PET-OMat-S (machine-learned potential) run on InSb (indium monoantimonide), biaxially strained by +3% in the (111) plane finished: volume = 38.1 Å³ per atom [lab value: unstrained InSb (F-43m): volume 33.98 Å³/atom (diffraction)]
DFT-HSE06 run on CdPbSe₂ (Pmc2₁) finished: volume = 33.5 Å³ per atom
DFT-PBEsol run on PdSi (palladium monosilicide) (P4/nmm) finished: volume = 14.0 Å³ per atom [lab value: PdSi (Pnma): volume 14.65 Å³/atom (diffraction)]
AM05 run on wurtzite carborundum, ε_[0001] = -3%, uniaxial finished: volume = 10.1 Å³ per atom [lab value: unstrained SiC (P63mc): volume 10.34 Å³/atom (diffraction)]
r2SCAN+rVV10 run on CrNiIrPt (Pmmm) finished: volume = 13.1 Å³ per atom
DFT-PBEsol run on B₂Al₃P₂As₃ (R3m) finished: volume = 18.1 Å³ per atom
DFT-PBEsol run on chalcopyrite silver aluminium diselenide finished: volume = 24.1 Å³ per atom [lab value: volume 23.83 Å³/atom (diffraction)]
Stillinger-Weber (force field) run on Hg₂Zn₃S₅ (R3m) finished: volume = 21.8 Å³ per atom
PET-OMat-S (machine-learned potential) run on B8 baria, ε_[11̄00] = -1.2%, uniaxial finished: volume = 21.4 Å³ per atom
HSEsol run on Ta₃Nb₂W (Cmmm) finished: volume = 17.2 Å³ per atom
SOGGA run on MgScPdNi (F-43m) finished: volume = 15.5 Å³ per atom
DFT-PBEsol run on TaNi₂Ga (P4/mmm) finished: volume = 12.8 Å³ per atom [lab value: TaNi2Ga (Fm-3m): volume 13.05 Å³/atom (diffraction)]